According to PBE, Sr$_{2}$FeRuO$_{6}$ (space group I4/m) has a mean atomic volume of 12 Å^3/atom.
According to r2SCAN, UGe$_{2}$ (uranium digermanide) (space group P2$_{1}$/m) has a mean atomic volume of 22 Å^3/atom.
At the r2SCAN+rVV10 level, Sc$_{2}$CI$_{2}$ (space group R$\bar{3}$m) shows a mean atomic volume of 23 Å^3/atom.
According to HSE06, Rb$_{2}$MnTiCl$_{6}$ (space group C2/m) has a mean atomic volume of 28 Å^3/atom.
In experiments on Mg2FeH6 (Fm-3m), the volume is 7.38 Å³/atom (diffraction). At the r2SCAN level, Mg$_{2}$FeH$_{6}$ (magnesium iron hexahydride) (space group P$\bar{3}$m1) shows a mean atomic volume of 9 Å^3/atom.
At the r2SCAN level, Y$_{2}$O$_{2}$Te (yttrium oxytelluride) (space group I4/mmm) shows a mean atomic volume of 19 Å^3/atom.
Experiment gives La(CN2)Cl (P21/m) a volume of 15.92 Å³/atom (diffraction). At the PBE level, La(CN$_{2}$)Cl (space group P2$_{1}$/m) shows a mean atomic volume of 16 Å^3/atom.
At the r2SCAN level, ZrPdZn (space group Pnma) shows a mean atomic volume of 17 Å^3/atom.